Q: What does GGA-PBEsol give for strontium manganese germanide (SrMnGe) (space group P4/nmm) (remark: doubtful: the run may have ended in a false, metastable or unconverged electronic or spin state)?
A: The lattice constant a is 3.973 Å, the lattice constant c is 9.018 Å and the mean distance to the nearest neighbour is 2.662 Å.
Measurements on it find a = 4.381 Å (powder, neutron diffraction at low temperature).

Q: What does r²SCAN give for Li3TaO4 (space group C2/m) (-1% biaxial strain in the (001) plane)?
A: The lattice constant a is 9.723 Å, the lattice constant b is 3.010 Å, the lattice constant c is 5.127 Å, the density is 6.012 g/cm³, the mean distance to the nearest neighbour is 1.986 Å and the shortest distance from O to its first shell of neighbours is 1.940 Å.

Task: estimate the r²SCAN result for Rb2PdSe2 (space group Immm).
Answer: lattice constant a 3.807 Å, lattice constant b 7.667 Å, lattice constant c 10.15 Å, density 4.882 g/cm³, mean distance to the nearest neighbour 2.904 Å and mean distance from Pd to its 4 nearest neighbours 2.506 Å

Q: What does r2SCAN+rVV10 give for KVOBr₃Cl (space group P1) (remark: doubtful: two programs disagree under rVV10)?
A: The lattice constant a is 4.065 Å and the lattice constant c is 7.276 Å.

Q: What does r²SCAN give for TiWGe₂Si₂ (space group F222)?
A: The lattice constant a is 4.740 Å, the lattice constant b is 8.555 Å, the lattice constant c is 8.634 Å, the density is 8.216 g/cm³, the mean distance to the nearest neighbour is 2.539 Å and the mean distance from W to its 10 nearest neighbours is 2.718 Å.

Task: estimate the r²SCAN result for LiBSe2 (space group I-42d) (at 1.5 GPa).
Answer: lattice constant a 5.644 Å, lattice constant c 8.713 Å, density 4.205 g/cm³, mean distance to the nearest neighbour 2.179 Å, shortest distance from Li to its first shell of neighbours 2.516 Å and longest distance from Li to its first shell of neighbours 2.516 Å

Q: What does r²SCAN give for Ni9InSb2 (space group P-3m1)?
A: The lattice constant a is 5.219 Å, the lattice constant c is 6.376 Å, the density is 9.788 g/cm³ and the mean distance to the nearest neighbour is 2.590 Å.

Q: What does r²SCAN give for NbPt (space group Pmma)?
A: The lattice constant a is 4.625 Å, the lattice constant b is 2.789 Å, the lattice constant c is 5.031 Å, the density is 14.74 g/cm³, the mean distance to the nearest neighbour is 2.789 Å and the mean distance from Nb to its 12 nearest neighbours is 2.845 Å.

Task: estimate the r²SCAN result for ordered Ge₀.₇₅Si₀.₂₅ (space group P4̄m2) (P = 4 GPa).
Answer: lattice constant a 3.907 Å, lattice constant c 5.514 Å, density 4.853 g/cm³, mean distance to the nearest neighbour 2.382 Å, shortest distance from Ge to its first shell of neighbours 2.372 Å and longest distance from Ge to its first shell of neighbours 2.410 Å

Task: estimate the HSE06+D3 result for zirconium platinum sulfide (Zr₂PtS₆) (space group P3̄m1).
Answer: lattice constant a 3.608 Å, lattice constant c 17.21 Å, density 4.877 g/cm³, mean distance to the nearest neighbour 2.493 Å, shortest distance from Pt to its first shell of neighbours 2.388 Å and longest distance from Pt to its first shell of neighbours 2.388 Å

Task: estimate the r²SCAN result for In2AlN3 (space group P3m1) (at 15 GPa).
Answer: lattice constant a 3.282 Å, lattice constant c 8.209 Å, density 6.475 g/cm³, mean distance to the nearest neighbour 1.968 Å, shortest distance from Al to its first shell of neighbours 1.814 Å and longest distance from Al to its first shell of neighbours 1.963 Å

Task: estimate the r²SCAN result for intermetallic Ti₄In₃ (space group P6/mmm).
Answer: lattice constant a 5.520 Å, lattice constant c 5.042 Å, density 6.690 g/cm³ and mean distance to the nearest neighbour 2.683 Å

Task: estimate the r²SCAN result for cristobalite-type BPO₄ (space group I4̄) (P = 4 GPa).
Answer: lattice constant a 4.228 Å, lattice constant c 6.644 Å, density 2.957 g/cm³, mean distance to the nearest neighbour 1.469 Å, shortest distance from O to its first shell of neighbours 1.458 Å and longest distance from O to its first shell of neighbours 1.524 Å
In the lab, BPO4 (I-4) at ambient pressure shows a density of 2.81 g/cm³. In the lab, BPO4 (high-cristobalite type, I-4) at ambient pressure shows a = 4.332, c = 6.64 Å (X-ray diffraction).

Task: estimate the r²SCAN result for NbMnFe (space group Imma).
Answer: lattice constant a 4.675 Å, lattice constant b 4.850 Å, lattice constant c 6.712 Å, density 8.891 g/cm³ and mean distance to the nearest neighbour 2.491 Å

Q: What does HSE give for Cd2Hg2SeTe3 (space group Pmm2)?
A: The lattice constant a is 4.581 Å, the lattice constant b is 9.153 Å, the lattice constant c is 6.436 Å, the density is 6.694 g/cm³, the mean distance to the nearest neighbour is 2.763 Å and the mean distance from Cd to its 4 nearest neighbours is 2.798 Å.

Q: What does r²SCAN give for cesium silver cadmium telluride (CsAgCdTe₂) (space group I4̄m2)?
A: The lattice constant a is 4.636 Å, the lattice constant c is 16.00 Å, the density is 5.875 g/cm³ and the mean distance to the nearest neighbour is 3.120 Å.

Task: estimate the r²SCAN result for rubidium rhodium hydride (Rb₃RhH₆) (space group Fm3̄m).
Answer: lattice constant a 8.695 Å, density 3.692 g/cm³ and mean distance to the nearest neighbour 2.057 Å

Q: What does GGA-PBEsol give for Sb₃Se₂ (space group R3̄m)?
A: The lattice constant a is 4.059 Å, the lattice constant c is 28.30 Å, the density is 6.455 g/cm³ and the mean distance to the nearest neighbour is 2.870 Å.

Q: What does r²SCAN give for InGa₂P₂As (space group I4̄m2)?
A: The lattice constant a is 4.004 Å, the lattice constant c is 17.09 Å, the density is 4.742 g/cm³, the mean distance to the nearest neighbour is 2.424 Å, the shortest distance from As to its first shell of neighbours is 2.451 Å and the longest distance from As to its first shell of neighbours is 2.451 Å.

Task: estimate the GGA-PBEsol result for hafnium zinc gallium nitride (Hf₄ZnGaN₂) (space group P6̄m2).
Answer: lattice constant a 3.195 Å, lattice constant c 13.73 Å, density 12.00 g/cm³ and mean distance to the nearest neighbour 2.382 Å

Task: estimate the r²SCAN result for strontium zinc oxide (SrZnO₂) (space group R3̄m) (under biaxial strain of +1% in the (101̄0) plane).
Answer: lattice constant a 3.792 Å, lattice constant c 18.06 Å, density 4.057 g/cm³, mean distance to the nearest neighbour 1.943 Å, shortest distance from Sr to its first shell of neighbours 2.529 Å and longest distance from Sr to its first shell of neighbours 2.541 Å

Task: estimate the r²SCAN result for rutile-type RuO₂.
Answer: lattice constant a 4.480 Å, lattice constant c 3.107 Å, density 7.088 g/cm³, mean distance to the nearest neighbour 1.935 Å and mean distance from Ru to its 6 nearest neighbours 1.967 Å
When RuO2 (P42/mnm) is measured, a = 4.51, c = 3.11 Å (tetragonal) and the density is 7.2 g/cm³ (rutile, directly measured density).

Task: estimate the HSE result for silver copper indium sulfide (AgCuIn₂S₄) (space group I4̄) (P = 4 GPa).
Answer: lattice constant a 5.592 Å, lattice constant c 11.18 Å, density 5.030 g/cm³, mean distance to the nearest neighbour 2.361 Å and mean distance from the S site to its 4 nearest neighbours 2.423 Å

Task: estimate the r²SCAN result for beryllium copper tin telluride (BeCu₂SnTe₄) (space group I4̄).
Answer: lattice constant a 6.022 Å, lattice constant c 11.94 Å, density 5.869 g/cm³ and mean distance to the nearest neighbour 2.538 Å

Task: estimate the r²SCAN result for rubidium lithium thorium oxide (Rb₂Li₂ThO₄) (space group C2/m).
Answer: lattice constant a 12.98 Å, lattice constant b 3.669 Å, lattice constant c 8.706 Å, density 5.167 g/cm³, mean distance to the nearest neighbour 2.205 Å and β of the conventional cell 131.8 °

Task: estimate the r2SCAN+D3(BJ) result for alpha-SeO₂.
Answer: lattice constant a 8.329 Å, lattice constant c 5.073 Å, density 4.188 g/cm³, mean distance to the nearest neighbour 1.687 Å, shortest distance from Se to its first shell of neighbours 1.629 Å and longest distance from Se to its first shell of neighbours 1.804 Å
When it is measured, a = 8.322, c = 5.054 Å (139 K, diffraction) and the density is 4.161 g/cm³ (downeyite, X-ray).

Q: What does r²SCAN give for SrSbNO₂ (space group Ima2)?
A: The lattice constant a is 8.245 Å, the lattice constant b is 5.648 Å, the lattice constant c is 5.642 Å, the density is 6.457 g/cm³ and the mean distance to the nearest neighbour is 2.142 Å.

Q: What does r²SCAN give for ordered In₀.₂₅Al₀.₇₅N (space group P3m1) (under biaxial strain of +2.4% in the (0001) plane)?
A: The lattice constant a is 3.280 Å, the lattice constant c is 10.32 Å, the density is 4.348 g/cm³, the mean distance to the nearest neighbour is 1.918 Å, the shortest distance from In to its first shell of neighbours is 2.080 Å and the longest distance from In to its first shell of neighbours is 2.207 Å.

Q: What does HSE06+D3 give for SiH3Br (space group Pmn21)?
A: The lattice constant a is 7.304 Å, the lattice constant b is 5.870 Å, the lattice constant c is 4.595 Å, the density is 1.872 g/cm³ and the mean distance to the nearest neighbour is 1.625 Å.

Q: What does GGA-PBEsol give for TeO₂ (space group Ima2)?
A: The lattice constant a is 6.920 Å, the lattice constant b is 13.07 Å, the lattice constant c is 4.340 Å, the density is 5.400 g/cm³ and the mean distance to the nearest neighbour is 1.900 Å.
Experiment gives TeO2 (paratellurite, P41212) a density of 6.018 g/cm³ (298 K, X-ray diffraction).

Task: estimate the r²SCAN result for scandium indium aluminum nitride (Sc₃In₃Al₂N₈) (space group P2/m) (-1% uniaxial deformation along [010]).
Answer: lattice constant a 5.455 Å, lattice constant b 6.259 Å, lattice constant c 5.506 Å, density 6.057 g/cm³, mean distance to the nearest neighbour 2.176 Å and shortest distance from Al to its first shell of neighbours 2.120 Å

Task: estimate the r²SCAN result for lutetium cobalt germanide (LuCo₂Ge₂) (space group I4/mmm) (+1.5% uniaxial deformation along [001]).
Answer: lattice constant a 3.860 Å, lattice constant c 10.14 Å, density 9.626 g/cm³, mean distance to the nearest neighbour 2.446 Å, shortest distance from Ge to its first shell of neighbours 2.304 Å and longest distance from Ge to its first shell of neighbours 2.554 Å